Rh8TmCa3 (R3m, rhombohedral) by r²SCAN with the coupling to phonons → Sommerfeld coefficient γ in r2SCAN, with any correction for spin-orbit coupling 48.19 mJ/(mol K²)
chalcopyrite GaAgTe2, temperature: 300, bands: hse06, carriers: electrons, doping: 19 by phonons at Γ and the response to a field (r²SCAN+rVV10) → static permittivity, as AMSET was given it 12.0, polar phonon's effective energy 23 meV
MgHg2ZnS4 (I-4) by r²SCAN+rVV10 → density 5.58 g/cm³, energy above competing phases 43 meV/atom, cohesive energy 2.91 eV/atom
La2ZrS5 (Pnma) by r2SCAN → lattice thermal conductivity along a at 300 K by the Boltzmann equation in r2SCAN 1.70 W/(m K), lattice thermal conductivity along b at 300 K by the Boltzmann equation in r2SCAN 2.68 W/(m K), lattice thermal conductivity along c at 300 K by the Boltzmann equation in r2SCAN 2.24 W/(m K), free path beyond which half of the heat is carried at 300 K by the Boltzmann equation in r2SCAN 32.7 nm, mean lattice thermal conductivity with one isotope of each element at 300 K by the Boltzmann equation in r2SCAN 2.23 W/(m K), share of the heat-carrying phonons' scattering that is by four-phonon collisions at 300 K by the Boltzmann equation in r2SCAN 8.4 %
InCd2AgS4 (I-42m, tetragonal) by a model fitted to full electron-phonon transport (PBEsol, on bands fitted to HSE06's, with spin-orbit coupling) → peak power factor with holes 7 μW/(cm K²)
ZnAlPS (R3m) by HSE06 → lattice thermal conductivity along a at 300 K by the Boltzmann equation in HSE06 23.29 W/(m K), lattice thermal conductivity along b at 300 K by the Boltzmann equation in HSE06 23.29 W/(m K), lattice thermal conductivity along c at 300 K by the Boltzmann equation in HSE06 19.73 W/(m K), free path beyond which half of the heat is carried at 300 K by the Boltzmann equation in HSE06 167.9 nm, mean lattice thermal conductivity with one isotope of each element at 300 K by the Boltzmann equation in HSE06 22.95 W/(m K), share of the heat-carrying phonons' scattering that is by four-phonon collisions at 300 K by the Boltzmann equation in HSE06 8.3 %
hexagonal La2O2S by r²SCAN, of the electrons alone, at long wavelengths → birefringence 0.016, refractive index 2.207; vs expt.: refractive index = 2.21
Nd4SbTe3 (Cmmm, orthorhombic) by r²SCAN+rVV10 (remark: 4f moments left out) → net moment 0.00 μB/atom
Zn3K2Se4 (Ibam, orthorhombic) by HSE06 → calculated least direct gap 3.01 eV, calculated band gap with spin-orbit coupling 2.83 eV, density 4.12 g/cm³, energy above competing phases 0 meV/atom; vs expt.: Zn3K2Se4 (P2/c): band gap = 2.97 eV (powder, diffuse reflectance)
Zr2ScSb (Cmcm, orthorhombic) by r2SCAN → volume 23.5 Å³/atom
Ga3Pd5 (Pbam, orthorhombic), compare: mixture by LDA against the same mixture relaxed again → energy in LDA above the mixture of its competing phases 10 meV per atom
Zn5Se4S (R3m, rhombohedral) by r2SCAN → calculated band gap 1.89 eV; vs expt.: ZnS0.2Se0.8 (P63mc): band gap = 2.84 eV (nanostructure, UV-vis absorption edge)